Ni3PtGeSi3 (space group Pm) was studied in PBE, where its formation energy equals -0.49 eV/atom.
Within HSE06@PBE, a freestanding sheet of ordered GaTe0.5Se0.5 (space group P-3m1) (1-layer-thick film) is found to have a calculated band gap of 1.91 eV. In experiments on GaTe0.5Se0.5 (alloy, monoclinic, C2/m), the band gap is 1.8 eV (nanostructure, photoluminescence).
The neutral Y self-interstitial in beta-Y2Si2O7 (33-atom host supercell) was studied in PBE, where its net spin moment of the cell equals 1 μB and its largest spin moment on one atom equals 0.066 μB.
GeSi2C3 (space group P3m1) was studied in PBE0@PBE, where its calculated widest gap near the Fermi level equals 2.807 eV and its calculated gap between filled and empty levels equals 2.807 eV.
A neutral Al vacancy (11-fold site) in δ-Pd2Al3 (space group P-3m1) (30-atom cell, Pd-rich) was studied in r2SCAN (remark: doubtful: it includes the strain energy of another functional's geometry), where its formation energy equals 1.28 eV.
Within PBEsol, SnSi9 (space group I-4m2) is found to have a lattice constant a of 3.916 Å and a lattice constant c of 27.82 Å.
Within BLYP, N at the O position (next to 1 Nb, 1 Pb and 1 Sc) in ScPb2NbO6 (scandium lead niobium oxide) (space group Amm2) (dopant: N, 8.33%) is found to have a net spin moment of the cell of 1 μB and a largest spin moment on one atom of 0.548 μB.
Sn at the Co position in rhombohedral perovskite LaCoO3 (sublattice concentration 1/8) was studied in PBEsol, where its substitution energy equals -0.91 eV.
Within PBE, the (100) surface of GaAl2PAs2 (space group Imm2) (8.0 Å film) is found to have an ionization energy of 5.37 eV.
The (11-20) surface plane of 2H-Ge (6.0 Å slab, dangling bonds saturated with H) was studied in HSE06, where its ionization energy equals 5.41 eV.
Al at the Sn position in a sheet of ZnSnBr6 (zinc tin bromide) (sublattice concentration 1/4) was studied in PBE, where its substitution energy equals -0.25 eV.
SrCaPt6O8 (space group Pm-3) was studied in LDA, where its calculated band gap equals 0.00 eV.